{"formula": "Mn3Ir2Al3", "sg": "P-6m2", "xc": "DFT-PBE", "density of states within about 0.2 eV of the Fermi energy [states/eV per atom]": 0.599, "spin polarization around the Fermi energy [%]": -30.27, "maximum spin magnetic moment on a single atom [Bohr magnetons]": 3.306}
{"formula": "TaFePb2O6", "sg": "P4/mmm", "case": "+2.4% (001) biaxial strain, out-of-plane dimension fixed", "xc": "DFT (LDA)", "remark": "not the ground state", "magnetic moment per atom [μ_B/atom]": 0.38}
{"formula": "HfPbO3", "sg": "Amm2", "xc": "DFT-r2SCAN", "maximum first-shell bond length around oxygen [angstrom]": 2.157}
{"formula": "SiC", "sg": "P3m1", "xc": "DFT-PBE", "remark": "doubtful: it includes the strain energy of another functional's geometry", "E_form [eV/atom]": 0.50, "experiment": "SiC (phase not stated): formation enthalpy = -65.3 kJ/mol (298 K)"}
{"formula": "SnPSe3", "sg": "C2/m", "xc": "HSE06@PBE", "calculated energy band gap [eV]": 0.78, "experiment": "SnPSe3 (Pc): band gap = 2.0 eV (77 K)"}
{"formula": "AlSb", "sg": "F-43m", "xc": "DFT-PBE", "νH": 0.251, "empirically estimated Vickers hardness [GPa]": 4.411, "polycrystalline longitudinal elastic wave velocity vl [km s⁻¹]": 4.660, "transverse elastic wave velocity in the polycrystal [km s⁻¹]": 2.687, "Debye temperature from elastic constants [K]": 284.2, "experiment": "Poisson's ratio = 0.33 (zincblende), Knoop hardness = 400 kgf/mm², longitudinal speed of sound = 4.91 km/s, transverse speed of sound = 2.84 km/s, Debye temperature = 292 K (referred to 0 K)"}
{"formula": "MoReS3Se", "case": "sheet", "xc": "DFT-PBE", "calculated energy band gap [eV]": 0.00}
{"formula": "HfGe2SiO8", "sg": "C2/m", "xc": "DFT (LDA)", "average distance from the Hf site to its 6 nearest neighbors [angstrom]": 2.038}
{"formula": "CdSe", "sg": "P3221", "xc": "HSE06@PBE", "calculated energy band gap [eV]": 1.05, "experiment": "CdSe (P63mc): band gap = 1.7 eV (300 K)"}
{"formula": "CdNiLu4", "sg": "F-43m", "xc": "SevenNet-0 (machine-learned potential)", "volume per atom [Å3/atom]": 24.1}
{"formula": "SnCoGd", "sg": "Pnma", "xc": "PBE+U", "volume per atom [Å3/atom]": 20.6}
{"formula": "IrNb", "sg": "Pmma", "xc": "PET-OMAD-S (machine-learned potential)", "volume per atom [Å3/atom]": 15.6, "experiment": "IrNb (P4/mmm): volume = 15.66 Å³/atom (diffraction)"}